DFT results

DFT-HSE06 predicts that tetragonal Y₂BiO₂ in I4/mmm ((100) biaxial strain, ε = +1.2%) has an atomic volume of 20 Å3/atom.
DFT-r2SCAN gives tetragonal MgPtNiZn in I-4m2 a bulk resistivity at room temperature of 5 micro-ohm cm.
DFT-r2SCAN gives tetragonal Ag₂InAlTe₄ in I-4 a calculated bandgap energy of 1.1 eV.
HSE06+D3 gives SrCaI4 in P2/m a min. I–1NN distance of 3.154 Å and a longest I–neighbour distance in the first coordination sphere of 3.280 Å.
DFT-PBEsol gives rhombohedral Ga₄PAsSb₂ in R3m (P = 4.5 GPa) a N(E) within ~0.2 eV of EF of 0.030 states/eV per atom.
DFT (LDA) predicts that rhombohedral Sr₂TeI₂ in R-3m has an average electron effective mass of 0.58 m_e.
AM05 predicts that rhombohedral Mg₃Zn₄O₇ in R3m (remark: doubtful: it includes the strain energy of another functional's geometry) has a heat of formation of -2.0 eV/atom.
DFT-PBEsol predicts that monoclinic BaSrCa₃Te₅ in Cm has a lowest Γ-point phonon frequency excluding acoustic modes (imaginary reported as negative) of 53.69 cm⁻¹, an average ε∞ of 6.681 and a static refractive index n(0) averaged over directions of 2.585.
r2SCAN+D4 predicts that Hg3ZnSeTe3 in Pmm2 (+1.6% biaxial strain in the (001) plane) has an atomic volume of 32 Å3/atom.
DFT-PBEsol gives monoclinic HfMoSn₂S₈ in C2/m (P = 1 GPa) a N(E) within ~0.4 eV of EF of 0.445 states/eV per atom.
r2SCAN+SOC gives trigonal Sc₂TiN₃ in P-3m1 a calculated bandgap energy of 0.0 eV.
DFT-PBEsol predicts that NaCaLaF6 in P3 (-2% biaxial strain in the (0001) plane) has a low-frequency dielectric constant of 10.
DFT-r2SCAN gives cubic MgCd₃S₄ in P-43m an atomic volume of 25 Å3/atom.
DSH predicts that antifluorite Li₂O (uniaxial strain ∥ [001]: +3%) has a calculated bandgap energy of 8.8 eV. Measurements on unstrained Li2O (Fm-3m) find a band gap of 8.0 eV.
DFT-PBEsol gives tetragonal Nb₇Ta in I4/mmm an atomic volume of 18 Å3/atom.
DFT-HSE06 predicts that rhombohedral Ga₃AlP₂As₂ in R3m has a heat of formation of -0.5 eV/atom.
r2SCAN+rVV10 gives orthorhombic Ag₂In in Pmmn a N(E) within ~0.2 eV of EF of 0.246 states/eV per atom.
HSE03 gives hexagonal NbWGe in P-62m a calculated bandgap energy of 0.0 eV.
optB88-vdW gives cubic MnCo in Pm-3m ((110) biaxial strain, ε = +3.6%) a total magnetic moment per atom of 2.0 Bohr magnetons per atom.
rVV10 gives trigonal HfSn₄S₆Se₄ in P3m1 ((0001) biaxial strain, ε = +0.75%) an elastic strain energy of 1.056 meV atom⁻¹ and a mean biaxial stress (tension positive) of 0.905 GPa.
Tersoff (force field) gives tetragonal Si₇C in P-4m2 (P = 15 GPa) (remark: doubtful: it relaxed to a cell whose proportions differ from the given one's by over 8%) an atomic volume of 15 Å3/atom.
OFR2 gives trigonal TaCrC in P3m1 (+1.5% equibiaxial strain in (11-20), other strain components zero) a calculated bandgap energy of 0.0 eV.
DFT-PBEsol gives monoclinic MgGeSb₂O₈ in C2/m a bulk modulus of 67 GPa.
vdW-DF2 gives Mg2Si in Fm-3m a heat of formation of -0.2 eV/atom. As measured, it has a formation enthalpy of -67 kJ/mol.
DFT-HSE06 gives Ti2Ru3Bi2 in R3m (on the lattice of Ti2Ru3Sb2) a mean NN distance of 2.624 Å and an average distance from the Bi site to its first coordination shell of 2.878 Å.
DFT-r2SCAN gives monoclinic GaSb₂BP₄ in Pm a lowest Γ-point phonon frequency excluding acoustic modes (imaginary reported as negative) of 62.52 cm⁻¹.
MACE-MPA-0 (machine-learned potential) gives rhombohedral GaAl₃P₂Bi₂ in R3m ((0001) biaxial strain, ε = +1.5%) an atomic volume of 27 Å3/atom.
DFT-r2SCAN predicts that tetragonal Pt₄NiAu in P4/mmm has a N(E) within ~0.2 eV of EF of 0.788 states/eV per atom, a near-EF spin polarization of -24.80 % and a largest on-site spin moment of 1.075 μ_B.
r2SCAN+D4 gives trigonal B₂Al₄P₃As₃ in P3m1 a heat of formation of -0.2 eV/atom.
DFT (LDA) predicts that cubic Al₈P₇As in F-43m (remark: doubtful: it includes the strain energy of another functional's geometry) has a heat of formation of -0.6 eV/atom.
DFT (LDA) gives RbCuZnSe2 in Cmme (remark: doubtful) a directionally averaged hole effective mass (harmonic mean) of 0.956 m_e.
r2SCAN+D4 predicts that SrMg2PAs in Cm has an average ε∞ of 7.123 and a static refractive index n(0) averaged over directions of 2.669.